Formula  Symmetry  Case  Functional  Result  experiment
Ba3Sc2Cu2O5S2  I4/mmm  -  r2SCAN50  theoretical direct band gap 5.896 eV  band gap = 3.24 eV (powder, diffuse reflectance)
MgY3C  Pm-3m  +2% uniaxial strain along [110]  SevenNet-0 (machine-learned potential)  lowest optical phonon frequency at Γ (imaginary shown as negative) 95.21 cm^-1  -
Ga4Si3GeTe4  Cm  -  rVV10  formation energy -0.19 eV/atom  -
Al4CN2O  I-42m  -  optB88-vdW  theoretical direct band gap 2.693 eV  -